* InGa₃As₂Sb₂ (Cmm2): DFT (PBE) maximum distance from In to its first-shell neighbors 2.792 angstrom
* SbB₅N₆ (Cm): rev-vdW-DF2 average distance from the Sb site to its 3 nearest neighbors 2.024 angstrom
* HfZr₄O₁₀ (R3̄m), at 6 GPa: DFT (PBE) lattice constant a 3.584 angstrom, lattice parameter c 43.90 angstrom, density 7.176 g/cm^3, average nearest-neighbor distance ⟨d_NN⟩ 2.190 angstrom, d_min(Hf–first shell) 2.170 angstrom, maximum distance from Hf to its first-shell neighbors 2.188 angstrom
* MgAg₄Cd₂Sn (R3̄m): MACE-MPA-0 (machine-learned potential) volume per atom 20 Å³/atom
* HfW (P4/mmm): PET-OMat-S (machine-learned potential) volume per atom 19 Å³/atom
* Ge₅SiN₈ (R3̄m), biaxial ε_∥ = +1.5%, (0001) plane: HSE06@PBE computed min. direct gap 3.000 eV
* Ti₃W₃Ir₂ (Pmm2), biaxial ε_∥ = +2.4%, (001) plane: DFT (PBEsol) near-Fermi-level density of states (DOS, window half-width ≈ 0.2 eV) 0.648 states/eV per atom, E_strain 28.14 meV/atom, mean biaxial stress (tension positive) 12.02 GPa
* IrCo₂ (P3̄m1), at 10 GPa: DFT (PBEsol) (remark: not the ground state) total magnetic moment per atom 1.1 μB per atom
* ScAlN₂ (P4/mmm), biaxial ε_∥ = -2%, (001) plane: GW (G0W0 from PBE) computed VBM–CBM gap 1.6 eV
* YScGaN₃ (P3m1), biaxial ε_∥ = -0.75%, (0001) plane: DFT (PBE) hole effective mass (harmonic mean over directions) 0.660 mₑ, E_strain 1.847 meV/atom, mean biaxial stress (tension positive) -3.163 GPa
* Fe2PBi (P-6m2), at 7.5 GPa: LAK total magnetic moment per atom 1.0 μB per atom
* calcium bromide chloride (P2/m), biaxial ε_∥ = -1.2%, (001) plane: MACE-MPA-0 (machine-learned potential) volume per atom 31 Å³/atom
* zinc-blende GaN (F-43m), +1.6% uniaxial strain along [001]: DFT (PBE) computed VBM–CBM gap 1.5 eV [experimental value: unstrained GaN (zincblende, F-43m): band gap = 3.23 eV (direct, modulated photoreflectance)]
* LaY (P-6m2), +1.2% biaxial strain in the (0001) plane: DFT (PBEsol) near-Fermi-level density of states (DOS, window half-width ≈ 0.2 eV) 1.874 states/eV per atom, Fermi velocity averaged over the Fermi surface 2.738 10⁵ m/s, E_strain 1.892 meV/atom, mean biaxial stress (tension positive) 0.739 GPa
* Al₄PAs₃ (Pmm2): PET-MAD-S 1.6 (machine-learned potential) heat of formation -0.6 eV/atom
* WSSe (P3̄m1): GW (G0W0 from PBE) (remark: doubtful) computed VBM–CBM gap 1.1 eV [experimental value: WSSe (P3m1): optical gap = 1.89 eV (film, 1 layer, 4 K, reflectance contrast and photoluminescence)]
* Te (Pmma): PBE+D3(BJ) (remark: doubtful) volume per atom 32 Å³/atom [experimental value: Te (P3121): volume = 33.99 Å³/atom (diffraction)]
* Pd₃HgCd₃Sn (Pm), biaxial ε_∥ = -1%, (100) plane: DFT (PBE) near-Fermi-level density of states (DOS, window half-width ≈ 0.2 eV) 0.333 states/eV per atom, mean biaxial stress (tension positive) -1.445 GPa
* Ta₂Nb₂VC₅ (Imm2): PET-OMat-S (machine-learned potential) B_0 291 GPa
* Li₄SrSe₂Br₂ (P4/mmm): DFT (PBEsol) conduction-band effective mass 0.65 mₑ
* cubic perovskite BaRuO3 (Pm-3m): DFT (PBEsol) B_0 173 GPa
* ditantalum silicide (I4/mcm), +1.5% (001) biaxial strain, out-of-plane dimension fixed: PET-OMAD-S (machine-learned potential) E_strain 9.478 meV/atom, mean biaxial stress (tension positive) 6.172 GPa
* Mn2TeO6 (P42/mnm), -2% uniaxial strain along [110]: DFT (PBEsol) total magnetic moment per atom 0.7 μB per atom
* YIn₃Al₂N₆ (Cm): r2SCAN meta-GGA conduction-band effective mass 0.18 mₑ